DFT results

DFT-LDA gives delafossite CuInO2 [R-3m] (at 3 GPa) a cell volume per atom of 13.0 Å3/atom. In the lab, CuInO2 (R-3m) at ambient pressure shows a volume of 13.60 Å³/atom (diffraction).

TPSS predicts that NaCl-type SSr has a cell volume per atom of 27.7 Å3/atom. In experiments on SSr (Fm-3m), the volume is 27.26 Å³/atom (diffraction).

PET-OMAD-S (machine-learned potential) predicts that Ca₂N [#166] (-1.5% equibiaxial strain in (0001)) has a cell volume per atom of 24.0 Å3/atom. In experiments on unstrained Ca2N (R-3m), the volume is 24.02 Å³/atom (298 K, diffraction).

GGA-PBE predicts that galena (PbS) [#225] (+1% equibiaxial strain in (001)) has a cell volume per atom of 27.5 Å3/atom. Experimentally, unstrained PbS (Fm-3m) has a volume of 26.15 Å³/atom (diffraction).